formula  symmetry  case  functional  remark  result  measured
Sn₃GeTe₃Se  R3m  -3% biaxial strain in (0001), no Poisson relaxation  DFT-PBE  -  energy relative to the unstrained cell 15.01 meV/atom; mean in-plane stress, positive in tension -2.587 GPa  -
SnSeTe  -  two-dimensional crystal  DFT (LDA)  doubtful  work function 5.45 eV  -
Ga₂S₃  Imm2  at p = 4 GPa  PW91  -  computed smallest direct gap 1.751 eV  Ga2S3 (α, monoclinic, Cc) at ambient pressure: optical gap 3.44 eV
PtNiSi₂  Pmn2₁  -2.4% biaxial strain in (001), no Poisson relaxation  DFT-PBE  -  density of states within about 0.2 eV of the Fermi level 0.271 states/eV per atom  -
D022 TaAl₃  I4/mmm  +2% strain along the [110] axis, no transverse cell relaxation  DFT-PBEsol  -  density of states within about 0.2 eV of the Fermi level 0.164 states/eV per atom; mean Fermi velocity 3.414 10⁵ m/s; energy relative to the unstrained cell 5.911 meV/atom; uniaxial stress, positive in tension 5.875 GPa  -
Mg₂Pb  Fm3̄m  +1.5% biaxial strain in (001), no Poisson relaxation  EAM (force field)  -  lowest optical phonon at the zone centre (negative if imaginary) 144.4 cm⁻¹  -
tetragonal BaTiO₃  P4mm  +1% strain along the [001] axis, no transverse cell relaxation  vdW-DF-cx  -  mean electron effective mass 0.59 m_e  BaTiO3 (P4mm): electron mass 6.5 m_e (n-type)
ordered Mg₀.₂₅Zn₀.₇₅Te  P6₃mc  -  DFT-PBE  -  computed smallest direct gap 1.479 eV  Mg0.25Zn0.75Te (alloy, F-43m): band gap 2.4 eV (UV-vis-NIR transmittance)
KCsClI  P4/mmm  -  WC  -  volume 45.2 Å³/atom  -
rock-salt ZrS  -  -  DFT-PBEsol  -  lattice constant a 5.161 Å; density 5.957 g/cm³; mean distance to the nearest neighbour 2.581 Å  a = 5.25 Å (cF8)
Sr₂FeVO₆  P4/mmm  -  MACE-MPA-0 (machine-learned potential)  -  volume 12.2 Å³/atom  -
Bi₄Sb₂Te₉  -  two-dimensional crystal  DFT-HSE06  -  computed band gap 1.19 eV  -
TaReS₃Se  P3m1  -  PBE+D3(BJ)  -  volume 18.5 Å³/atom  -
ordered Zn₀.₅Hg₀.₅Te  P4̄m2  -  SevenNet-l3i5 (machine-learned potential)  -  volume 33.0 Å³/atom  -
Hf₃Si₃N₈  R3  -  DFT-PBEsol  -  volume 11.5 Å³/atom  -
hcp Cu  -  -  DFT-PBE  -  density of states within about 0.2 eV of the Fermi level 0.326 states/eV per atom; mean Fermi velocity 9.570 10⁵ m/s  -